Simulation summary

Q: What does r2SCAN+rVV10 give for Mn4Rh3Te4 (space group Amm2)?
A: The largest atomic moment is 4.18 μB, the magnetisation is 0.90 T, the size of the spin polarisation at Fermi level is 73 % and the lead of parallel spins over the best other order is 27.4 meV per magnetic atom.

Q: What does r2SCAN+rVV10 give for Ba3Ca3InBi2 (space group #189)?
A: The formation energy is -0.87 eV/atom.

Q: What does r2SCAN+U give for Zn2FeRuO6 (space group R3)?
A: The largest atomic moment is 3.89 μB, the magnetisation is 0.23 T and the lead of parallel spins over the best other order is -146 meV per magnetic atom.

Q: What does r²SCAN give for LaCuOS (space group #129)?
A: The volume is 16.9 Å³/atom.
Measurements on LaCuOS (P4/nmm) find a volume of 17.00 Å³/atom (diffraction).

Q: What does PBE give for Mg2PtH (space group #140)?
A: The volume is 14.6 Å³/atom.

Task: estimate the r²SCAN result for BaHgTl (space group P63/mmc).
Answer: volume 33.2 Å³/atom

Task: estimate the r²SCAN result for Mg5In (space group #8).
Answer: net magnetic moment 0.00 μB/atom

Task: estimate the PBE result for EuSe2 (space group I4/mcm).
Answer: net magnetic moment 2.32 μB/atom
In experiments on it, the saturation moment per atom is 2.333 μB (tetragonal, single crystal, in a saturating field, 2 K, isothermal magnetisation).

Task: estimate the r2SCAN+rVV10 result for Hg3Au2S4 (space group #21).
Answer: net magnetic moment 0.00 μB/atom

Task: estimate the r2SCAN+rVV10 result for K2LiFeI6 (space group #14).
Answer: volume 34.9 Å³/atom

Q: What does r²SCAN give for MgIn2F4 (space group #44)?
A: The density is 4.51 g/cm³ and the cohesive energy is 4.05 eV/atom.

Task: estimate the r2SCAN+U result for Fe2OF4·2H2O (space group #64).
Answer: density 3.13 g/cm³ and energy above competing phases 64 meV/atom

Q: What does r²SCAN give for ZrNbAlC (space group #164)?
A: The formation energy is -0.65 eV/atom.

Task: estimate the r²SCAN result for Nb2N3 (space group #62).
Answer: density 7.57 g/cm³, energy above competing phases 13 meV/atom, cohesive energy 6.57 eV/atom and states at Fermi level 0.24 per eV per atom

Task: estimate the r2SCAN+rVV10 result for Th3USb5 (space group #193).
Answer: formation energy -0.92 eV/atom

Task: estimate the r²SCAN result for Na2IrO4 (space group #55).
Answer: density 5.95 g/cm³, energy above competing phases -12 meV/atom, cohesive energy 4.23 eV/atom and states at Fermi level 0.56 per eV per atom